Computed values

Na₂BeGeSe₄ (I4̄) by DFT (r2SCAN) → V/N 24.2 Å³ per atom
Mg₄Rh₂CuAu (R3̄m) by DFT (r2SCAN) → V/N 15.3 Å³ per atom
SrAgCl₄ (Pmmn) by r2SCAN+rVV10 → V/N 25.7 Å³ per atom
C15 Laves phase BaPd₂ by DFT (r2SCAN) → V/N 21.4 Å³ per atom
TaCoIrZn (F4̄3m) by DFT (r2SCAN) → V/N 14.1 Å³ per atom
Zr6AuIn (P4/mmm) by DFT (r2SCAN) → V/N 21.6 Å³ per atom
NaLaCoWO₆ (P2₁) by r2SCAN+U → V/N 12.1 Å³ per atom
CsRbCuP (P2₁/m) by r2SCAN+rVV10 → V/N 30.1 Å³ per atom
Pb₆PoSe₅ (C2/m) by r2SCAN+rVV10 → V/N 30.1 Å³ per atom
MgRh₂O₄ (Pnma) by DFT (r2SCAN) → V/N 10.1 Å³ per atom; vs experiment: MgRh2O4 (Fd-3m): volume 11.08 Å³/atom (diffraction)
ordered Sr₁.₇₅Ca₀.₂₅MnFeO₆ (R3m) by r2SCAN+U → V/N 11.2 Å³ per atom
NbFeNi₁₄ (P4/mmm) by DFT (r2SCAN) → V/N 11.0 Å³ per atom